DFT results

formula & space group & case & method & result & expt. \\
\hline
Ca2Ni12As7 & P-6 & - & r2SCAN & D$_{calc}$ 7.60 g cm⁻³; E$_{compound}$ − E$_{competing}$ phases 7 meV/atom; cohesion energy 4.30 eV/atom; DOS at E$_F$ 0.71 per eV per atom & - \\
Sr$_2$NiPoO$_6$ & Fm$\bar{3}$m & - & HSE06 & average volume per atom 13.2 Å³/atom & - \\
NaTl$_2$YF$_6$ & Fm$\bar{3}$m & - & r2SCAN & magnetization M 0.00 μB/atom & - \\
lead copper vanadate hydroxide (PbCuVO$_4$(OH)) & Pnma & - & r2SCAN & magnetization M 0.00 μB/atom & - \\
Cs$_2$CdPdF$_6$ & Fm$\bar{3}$m & - & r2SCAN+rVV10 & formation energy -2.46 eV/atom & - \\
Ba3O(CO4) & C2/c & - & GW (G0W0@r2SCAN) & calculated energy band gap 5.84 eV & - \\
TcC4N3 & R-3c & - & r2SCAN & formation energy 0.79 eV/atom & - \\
RbIr$_4$Sb$_2$ & Cmmm & - & r2SCAN+rVV10 & magnetization M 0.00 μB/atom & - \\
Hf$_2$IrGe & Cmc2$_1$ & - & r2SCAN & formation energy -0.90 eV/atom & - \\
Ni$_2$PdBe$_2$ & I4/mmm & - & r2SCAN & D$_{calc}$ 8.02 g cm⁻³; E$_{compound}$ − E$_{competing}$ phases 57 meV/atom; cohesion energy 4.57 eV/atom; DOS at E$_F$ 0.46 per eV per atom & - \\
CsTl$_2$Cl$_3$ & P$\bar{3}$m1 & - & PBE & average volume per atom 33.4 Å³/atom & - \\
W$_3$Os & Pm$\bar{3}$n & - & r2SCAN & D$_{calc}$ 19.81 g cm⁻³; E$_{compound}$ − E$_{competing}$ phases 77 meV/atom; cohesion energy 7.94 eV/atom; DOS at E$_F$ 0.85 per eV per atom & W3Os (phase not stated): density = 19.9 g/cm³ (approximate) \\
NaCaN & P4/mmm & - & r2SCAN & magnetization M 0.00 μB/atom & - \\
GdYNi$_4$ & F$\bar{4}$3m & - & r2SCAN & maximum atomic magnetic moment μ$_{max}$ 7.10 μ_B; net magnetization 0.90 T; unsigned degree of spin polarisation at E$_F$ 19 %; ferromagnetic stabilization energy relative to the lowest competing magnetic order 1 meV per magnetic atom & - \\
CoTiNb2S6 & P6322 & - & r2SCAN & minimum plasma frequency over all directions 1.17 eV; ħω_p (largest principal component) 2.20 eV; rms Fermi velocity 2.44 10⁵ m/s; product of bulk resistivity and electron mean free path 34.2 10⁻¹⁶ Ω m²; (ρλ)_min (best transport axis) 26.4 10⁻¹⁶ Ω m²; resistivity–mean free path product along the least favorable axis 84.3 10⁻¹⁶ Ω m² & - \\
Mg$_2$TaVIr$_4$ & R$\bar{3}$m & - & PBE & average volume per atom 15.1 Å³/atom & - \\
barium titanium borate (BaTi(BO$_3$)$_2$) & P6$_3$/m & spin polarisation off & r2SCAN+rVV10 & average volume per atom 11.9 Å³/atom & BaTi(BO3)2 (R-3): volume = 11.92 Å³/atom (diffraction) \\
Na$_6$AuBi$_2$ & P6$_3$/mcm & - & r2SCAN & D$_{calc}$ 5.19 g cm⁻³; E$_{compound}$ − E$_{competing}$ phases 182 meV/atom; cohesion energy 1.91 eV/atom; DOS at E$_F$ 0.27 per eV per atom & - \\
C38-type manganese aluminum germanide & - & - & r2SCAN & D$_{calc}$ 5.76 g cm⁻³; E$_{compound}$ − E$_{competing}$ phases 20 meV/atom; cohesion energy 3.76 eV/atom; DOS at E$_F$ 0.31 per eV per atom & density = 5.65 g/cm³ (tetragonal) \\
NaLi$_4$Cl$_5$ & C2/m & - & r2SCAN & magnetization M 0.00 μB/atom & - \\
Ca$_{12}$Ni$_6$Ga & Im$\bar{3}$ & - & r2SCAN & D$_{calc}$ 2.98 g cm⁻³; cohesion energy 2.99 eV/atom; DOS at E$_F$ 0.49 per eV per atom & - \\
CaPt2Si2 & P4/nmm & - & r2SCAN & formation energy -1.01 eV/atom & - \\
Tl$_2$CdTe$_4$ & I$\bar{4}$2d & - & r2SCAN+rVV10 & average volume per atom 35.3 Å³/atom & - \\
K$_2$MnSe$_2$ & Ibam & - & HSE06 & calculated direct band gap 3.33 eV & - \\
VCrH & P4/nmm & - & PBE & average volume per atom 9.2 Å³/atom & - \\
Fe4NiP & Cmcm & - & r2SCAN & D$_{calc}$ 7.41 g cm⁻³; E$_{compound}$ − E$_{competing}$ phases 110 meV/atom; cohesion energy 4.57 eV/atom; DOS at E$_F$ 0.51 per eV per atom & - \\
Sc$_2$Mg$_5$TiNi$_2$ & P4/mmm & - & PBE & D$_{calc}$ 3.18 g cm⁻³; E$_{compound}$ − E$_{competing}$ phases 20 meV/atom; cohesion energy 3.24 eV/atom; DOS at E$_F$ 0.74 per eV per atom & - \\
Sr$_2$OsH$_6$ & Fm$\bar{3}$m & - & r2SCAN & average volume per atom 12.3 Å³/atom & - \\
ReCoP & Pnma & spin polarisation off & r2SCAN & compression modulus 296 GPa & - \\
IrCu3Al4 & P4/mmm & - & r2SCAN & magnetization M 0.00 μB/atom & - \\
cubic disilver oxide & - & - & HSE06 & calculated energy band gap 1.17 eV & band gap = 1.4 eV \\
NaLi2AlF6 & P42/n & - & r2SCAN+rVV10 & average volume per atom 9.5 Å³/atom & - \\